Simulation summary

1. Pb3SnSTeSe2 in Pmm2, No. 25, [100] axis strained uniaxially by +2%: TASK (remark: doubtful: the cell may not be fully relaxed) calculated minimum direct band gap 1.005 eV
2. CoV2 in I4/mcm, No. 140: BLYP volume per atom 13.1 Å³/atom
3. Zn4HfSc in P4/mmm, No. 123: r2SCAN heat of formation -0.22 eV atom⁻¹
4. NiRu in P3m1, No. 156: r2SCAN volume per atom 12.2 Å³/atom
5. ordered Ga0.25Al0.75N in Amm2, No. 38, -0.5% (001) biaxial strain: PBEsol volume per atom 10.7 Å³/atom
6. Fe4AsP in Imma: PBEsol+SOC (remark: not the ground state) electronic DOS in a window of about ±0.4 eV centered on the Fermi energy 0.932 states/eV per atom, largest on-site spin moment 2.542 μB, highest atom-resolved orbital moment m_L in absolute value 0.073 μB
7. PtNbTa2 in Fm-3m, No. 225: PBEsol+DMFT calculated VBM–CBM gap 0.00 eV
8. Li3As in Pm-3n: revTPSS volume per atom 14.7 Å³/atom [measured: Li3As (P63/mmc): volume 16.27 Å³/atom (diffraction)]
9. AgLuSrSe3 in Cmcm, No. 63: HSE06 calculated minimum direct band gap 2.462 eV, harmonic mean of the directional hole effective masses 0.426 mₑ
10. D1a Ni4W: HSE06 lowest Γ-point phonon frequency excluding acoustic modes (imaginary reported as negative) 164.7 cm-1
11. TiAg3LiSe2S2 in Cmm2, No. 35: r2SCAN static dielectric constant ε_0 17.0
12. ordered PtTa0.75Nb0.25 in I4/mmm, No. 139: PBEsol electronic DOS in a window of about ±0.2 eV centered on the Fermi energy 0.558 states/eV per atom, shear modulus (VRH average) 131.2 GPa, isotropic Young's modulus in the Voigt–Reuss–Hill (VRH) scheme 338.3 GPa, elastic tensor component C11 497.8 GPa, elastic tensor component C12 104.5 GPa, elastic tensor component C13 188.2 GPa
13. Pb2Ge3C in Cm, No. 8: r²SCAN+SOC electronic DOS in a window of about ±0.2 eV centered on the Fermi energy 0.111 states/eV per atom
14. ordered Mg0.8Zn0.2S in I-4m2, No. 119: PBE0 calculated minimum direct band gap 4.835 eV
15. AuMo in Cmme, No. 67, lattice parameters set to NbAu values: PBEsol average nearest-neighbor distance ⟨d_NN⟩ 2.800 Å, mean bond length between the Mo site and its 12 nearest neighbours 2.883 Å
16. TiNiSb in P63mc: PET-OMat-S (machine-learned potential) shear modulus (VRH average) 56.32 GPa, isotropic Young's modulus in the Voigt–Reuss–Hill (VRH) scheme 145.5 GPa, elastic tensor component C11 222.0 GPa, elastic tensor component C12 119.4 GPa, elastic tensor component C13 65.75 GPa, elastic tensor component C33 145.7 GPa
17. Sc3Si in Pm-3m, No. 221: SevenNet-0 (machine-learned potential) volume per atom 20.2 Å³/atom
18. AuKSe2 in P4/mbm, No. 127: r2SCAN static dielectric constant ε_0 10.0
19. LaTeF in P63/mmc: PET-MAD-S 1.6 (machine-learned potential) volume per atom 24.2 Å³/atom
20. Ni2LuSi2 in I4/mmm, No. 139: r2SCAN lowest Γ-point phonon frequency excluding acoustic modes (imaginary reported as negative) 138.1 cm-1
21. Bi3Sn4Cs in P4/mmm, No. 123: AM05 electronic DOS in a window of about ±0.2 eV centered on the Fermi energy 0.434 states/eV per atom, elastic tensor component C11 57.72 GPa, elastic tensor component C12 16.65 GPa, elastic tensor component C13 27.95 GPa, elastic tensor component C33 26.60 GPa, elastic tensor component C44 0.70 GPa
22. SnNbSc in P4/nmm, No. 129: AM05 electronic DOS in a window of about ±0.4 eV centered on the Fermi energy 0.815 states/eV per atom
23. MgGeO3 in P21/m: PET-OMat-S+D3(BJ) (machine-learned potential) lowest Γ-point phonon frequency excluding acoustic modes (imaginary reported as negative) 85.27 cm-1
24. WN in Pm-3m, -2% biaxial strain in the (001) plane: LAK electronic DOS in a window of about ±0.2 eV centered on the Fermi energy 0.230 states/eV per atom, strain energy 28.21 meV/atom, half-trace of the in-plane stress tensor (compression negative) -19.57 GPa
25. Cu2GaScTe4 in I-4: PBEsol heat of formation -0.39 eV atom⁻¹
26. Ga2PN in P-4m2, No. 115: mTASK calculated minimum direct band gap 0.225 eV
27. Ta2NbRu6Pt3 in C2/m: PBEsol volume per atom 14.5 Å³/atom
28. Nb2S in P4/nmm, No. 129: rev-vdW-DF2 (remark: without LO-TO splitting) top zone-centre optical mode 309 cm-1
29. ordered In0.5Ga0.25Al0.25P in Pm, No. 6: PBEsol calculated minimum direct band gap 0.941 eV
30. ZnBr3 in C2: PBEsol calculated VBM–CBM gap 2.30 eV
31. Ga5InNPSb4 in Pmm2, No. 25: PBEsol electronic DOS in a window of about ±0.4 eV centered on the Fermi energy 0.085 states/eV per atom, shear modulus (VRH average) 33.68 GPa, isotropic Young's modulus in the Voigt–Reuss–Hill (VRH) scheme 85.73 GPa, highest Gamma-point phonon wavenumber of the calculated cell 567.6 cm-1, Poisson's ratio (Voigt–Reuss–Hill average) 0.273, polycrystalline P-wave velocity 4.361 km s⁻¹
32. CGe2Si5 in I-42m, No. 121, sheared by +0.75% between the [110] and [001] axes: r2SCAN calculated VBM–CBM gap 0.42 eV